DFT results

Calculations on trigonal ScAlN2 (P3m1, No. 156) with PBEsol on HSE06 bands+SOC yield an isotropically averaged electron mobility μe at room temperature of 70.07 cm2/V·s, a μn (⊥ c, T = 300 K) of 93.76 cm2/V·s and an electron mobility along the c axis at room temperature of 22.68 cm2/V·s.
With DFT-LDA, we obtain for B2 cobalt monoaluminide (Pm-3m, No. 221) (remark: without LO-TO splitting) a highest-frequency Γ mode without LO–TO splitting of 347 cm⁻¹.
Calculations on trigonal RuIrAgCu (P3m1, No. 156) with DFT (PBEsol) yield a θD from elastic constants of 351.9 K.
Calculations on PbSb2O6 (P-31m) (at 6 GPa) with DFT (PBEsol) yield an atomic volume of 14 Å³/atom. In experiments on PbSb2O6 (P-31m) at ambient pressure, the volume is 14.49 Å³/atom (diffraction).
Calculations on zinc-blende boron monophosphide (F-43m, No. 216) (+2% strain applied along the [111] axis) with GW (G₀W₀@PBE) yield a calculated min. direct gap of 3.974 eV. Experimentally, BP (F-43m) has a smallest direct gap of 4.25 eV (film, photo- and electroreflectance).
With DFT (PBEsol), we obtain for rhombohedral VTiC (R3m, No. 160) (at the lattice parameters of ZrTiC) a mean NN distance of 2.106 Å and an average distance from the V site to its 3 nearest neighbors of 2.078 Å.
Calculations on rhombohedral zinc germanium dinitride (ZnGeN2) (R-3m, No. 166) with rSCAN yield a calculated min. direct gap of 1.530 eV. In experiments on ZnGeN2 (Pna21), the band gap is 3.2 eV.
With HSE06 hybrid DFT, we obtain for halite (common salt) a calculated min. direct gap of 6.609 eV. Experimentally, it has a band gap of 8.5 eV (NaCl type).
With WC, we obtain for tetragonal TiMoGe4 (P4/mmm, No. 123) an atomic volume of 15 Å³/atom.
With DFT (PBE), we obtain for tetragonal ruthenia (RuO2) (P4_2/mnm, No. 136) (-0.5% strain applied along the [110] axis) an atomic volume of 11 Å³/atom. Experiment gives unstrained RuO2 (P42/mnm) a volume of 10.46 Å³/atom (diffraction).
With HSE06@PBE, we obtain for rhombohedral GaAlN2 (R3m, No. 160) (+0.5% strain applied along the [1-100] axis) a calculated band-gap energy of 4.0 eV.
Calculations on tetragonal GaYN2 (P-4m2, No. 115) with PET-OMat-S (machine-learned potential) yield an atomic volume of 15 Å³/atom.
With DFT (PBEsol), we obtain for tetragonal lead(II) titanate (P4mm, No. 99) (external pressure of 5 GPa) a lowest optical-branch frequency at the BZ center (negative for an imaginary mode) of 63.16 cm⁻¹, an average lattice thermal conductivity at room temperature of 4.427 W m-1 K-1, a κL (⊥ c, 300 K) of 5.124 W m-1 K-1, a c-axis phonon thermal conductivity κph at room temperature of 3.032 W m-1 K-1 and an average κL at room temperature (isotopically pure) of 4.439 W m-1 K-1. Measurements on PbTiO3 (P4mm) at ambient pressure find a thermal conductivity of 2 W/(m K) (single crystal).
With MS2, we obtain for A15 Zr3Au (Pm-3n) a calculated band-gap energy of 0.0 eV. Experiment gives Zr3Au (Pm-3n) a band gap of 0 eV (a metal, no gap).
With DFT-LDA, we obtain for trigonal Pd2CuSb (P3m1, No. 156) an atomic volume of 16 Å³/atom.
Calculations on WC-type molybdenum monophosphide with DFT (PBEsol) yield a θD from elastic constants of 604.0 K. In experiments on it, the Debye temperature is 573 K (hexagonal WC-type, single crystal, calorimetric, specific heat).